{"formula": "In5NaSe8", "sg": "F-43m", "xc": "r2SCAN+rVV10", "formation enthalpy [eV per atom]": -0.74}
{"formula": "W17MnS36", "sg": "Amm2", "xc": "r2SCAN+rVV10", "formation enthalpy [eV per atom]": -0.88}
{"formula": "VB2", "sg": "C2/m", "xc": "DFT-r2SCAN", "formation enthalpy [eV per atom]": -0.70, "experiment": "VB2 (P6/mmm): formation enthalpy = -212 kJ/mol (at 298 K, by solute-solvent drop calorimetry)"}
{"formula": "CsLa3Ni8Ge6As2", "sg": "P4/mmm", "xc": "DFT-r2SCAN", "formation enthalpy [eV per atom]": -0.63}
{"formula": "Sb3O4F7", "sg": "P21/m", "xc": "r2SCAN+rVV10", "formation enthalpy [eV per atom]": -2.04}
{"formula": "Co5Ni2Pt5", "sg": "P4/mmm", "xc": "DFT-r2SCAN", "formation enthalpy [eV per atom]": -0.10}
{"formula": "Si11C13", "sg": "Cm", "xc": "DFT-HSE06", "formation enthalpy [eV per atom]": -0.12}
{"formula": "Ta4AsSe8", "sg": "R3m", "case": "NSP calculation", "xc": "r2SCAN+D4", "formation enthalpy [eV per atom]": -0.72}
{"formula": "Pt2TiLi", "sg": "Fm-3m", "xc": "DFT-PBEsol", "formation enthalpy [eV per atom]": -0.80}
{"formula": "SnScY", "sg": "I4/mmm", "xc": "DFT-PBEsol", "formation enthalpy [eV per atom]": -0.71}
{"formula": "Ni6NbSi", "sg": "Pm-3m", "xc": "DFT-r2SCAN", "formation enthalpy [eV per atom]": -0.30}
{"formula": "Mg4Bi2O9", "sg": "P-3c1", "xc": "DFT-r2SCAN", "formation enthalpy [eV per atom]": -1.99}
{"formula": "Ga3Cu2AgO6", "sg": "P-3m1", "xc": "DFT-HSE06", "formation enthalpy [eV per atom]": -1.38}
{"formula": "kyanite (Al2SiO5)", "sg": "P-1", "xc": "DFT-r2SCAN", "formation enthalpy [eV per atom]": -3.21, "experiment": "formation enthalpy = -2591.7 kJ/mol (kyanite, 298.15 K)"}
{"formula": "AlY7GeSi7O28", "sg": "P1", "xc": "PBE0", "formation enthalpy [eV per atom]": -3.22}
{"formula": "Fe3Cd2B", "sg": "P4132", "xc": "DFT-r2SCAN", "formation enthalpy [eV per atom]": 0.26}